formula	symmetry	case	functional	remark	result	observed
Y₈Si₁₁	P6̄m2, #187	(112̄0) face	r2SCAN	-	WF 3.65 eV	-
Ru₃Zr₃Ge₂B	P6̄2m, #189	-	r2SCAN	-	shear modulus of elasticity 112 GPa; Young's modulus (Y) 282 GPa	-
Rh₆MgSiP₃	P6̄m2, #187	-	r2SCAN+rVV10	-	crystal elongation from the Wulff construction 1; ECS flatness 1.149; Wulff area fraction of the main facet family 45 %; weighted surface energy of the Wulff shape 1.91 J/m2; energy of formation for a particle 5 nanometres in size -0.650 eV/atom; equilibrium morphology sphericity 0.96	-
1T-GeS₂	-	-	rev-vdW-DF2	-	mass density 3.81 g/cc; energy relative to competing phases 87 meV atom⁻¹	GeS2 (phase not stated): density 2.94 g/cm³ (287 K)
TmAgW2O8	P2/c	(010) surface	HSE06, as a correction to r2SCAN	4f levels left out	HSE06 electron affinity 3.67 eV; ionisation energy (IE) of the most stable crystal face calculated with HSE06 7.02 eV	-
FeCo6	R-3	(0001) surface	RPBE	-	RPBE adsorption energy of N -0.27 eV	-
MnFeAl4	P4/mmm	(001) surface	r2SCAN	on the first side of (001), next to Al	r2SCAN E_act for surface dissociation of H₂ (gas-phase initial state) 0.41 eV; r2SCAN energy of H₂ fragments coadsorbed on neighboring sites -0.75 eV; r2SCAN transition-state energy for H₂ dissociation 0.41 eV	-
Pd₆ZrLi	Fm3̄m, #225	(111) face, sites: 2	RPA, on RPBE's structures	-	E_ads(H) from the RPA -0.77 eV; E_ads^RPA(CO) -1.60 eV; adsorption energy difference (H minus CO) in the random phase approximation 0.83 eV	-
wurtzite-derived ZnSiN₂	-	-	a fit to the RPA's screening (on r2SCAN's bands)	-	inverse screening radius 1.45 Å⁻¹	-
CsK2Au3Sb2	R-3m	interstitial N	r2SCAN+rVV10, against HSE06's band edges	-	donor depth below E_c 1.02 eV; acceptor energy level E_A measured from the top of the valence band 0.82 eV; depth of the defect's deepest level from the nearer band edge 0.52 eV	-
KBO2	R-3c	-	r2SCAN	-	bulk modulus B_0 38 GPa	-
CdHgO₂	R3̄m, #166	-	HSE06	-	computed minimum vertical gap between the valence and conduction bands 2.02 eV; mass density 8.61 g/cc; energy relative to competing phases -26 meV atom⁻¹	-
GaSr₃Na₃Sb₄	P6₃mc, #186	-	HSE06	-	cell volume per atom 32.8 Å³/atom	-
Ti₂ScO₅	Cmcm, #63	-	r2SCAN	-	cell volume per atom 12.1 Å³/atom	-
Bi2Te3	R-3m	start: r²SCAN	G₀W₀@r2SCAN	-	minimum over k of E_c(k) − E_v(k) in r2SCAN-based G0W0 0.65 eV; minimum direct gap minus fundamental gap from G0W0 on top of r2SCAN 0.00 eV	smallest direct gap 0.18 eV
Ta₅₄O	P4/mmm, #123	no spin	r2SCAN	-	computed bandgap 0.00 eV	-
Ga₃Ru₄Mn	Im3̄m, #229	-	r2SCAN	-	computed bandgap 0.00 eV	-
Au	-	-	r2SCAN+rVV10	-	cell volume per atom 17.2 Å³/atom	volume 16.96 Å³/atom (diffraction)
CaGeN₂	P2₁2₁2₁, #19	-	r2SCANh	-	cell volume per atom 13.0 Å³/atom	-
TiLa₈Sr₂Si₅O₂₆	P1, #1	(11̄0) face	r2SCAN	-	specific surface energy 1.14 J/m2	-
CoTi₄N₂	C2/m, #12	-	r2SCAN+rVV10	-	cell volume per atom 12.5 Å³/atom	-
Ni₇Co₅	Cmmm, #65	(201) face	r2SCAN	-	specific surface energy 2.24 J/m2	-
HfTeO5	P21/c	-	r2SCAN	-	splitting between the lowest and next conduction bands at the conduction band minimum 0.11 eV; minimum energy spacing between the highest and second-highest valence bands near the band edge 0.00 eV; smallest principal effective mass of holes 1.59 m_e; hole effective mass in the heaviest direction 19.95 m_e; splitting between the spin-up and spin-down valence band maxima 0.00 eV; energy separation between the highest and second-highest valence bands at the VBM k-point 0.19 eV	-
Zn₂Ge₃O₈	P4₃32, #212	-	r2SCAN	-	total magnetic moment per atom 0.00 μB/atom	-
AgScGe	P6̄2m, #189	-	r2SCAN	-	formation enthalpy -0.60 eV/atom	-
IrScBa₂O₆	Fm3̄m, #225	-	r2SCAN	-	computed bandgap 0.00 eV	-
Cr₂ZnO₄	Fd3̄m, #227	-	r2SCAN	-	mass density 5.39 g/cc; energy relative to competing phases -58 meV atom⁻¹; energy of cohesion 5.11 eV/atom	density 5290 kg/m³
ScPd5Sn	P4/mmm	(113) surface	r2SCAN	-	specific surface energy 1.53 J/m2	-
Zr₃As	P4₂/n, #86	(130) face	r2SCAN	-	WF 3.47 eV	-
Mn₂CaO₄	Pbcm, #57	-	r2SCAN	-	shear modulus of elasticity 78 GPa; Young's modulus (Y) 193 GPa	-
BeGeN₂	Pna2₁, #33	-	HSE06	-	cell volume per atom 9.1 Å³/atom	-
Ga₈PtGe₃Br₃₂	C2/m, #12	-	rev-vdW-DF2	-	formation enthalpy -0.69 eV/atom	-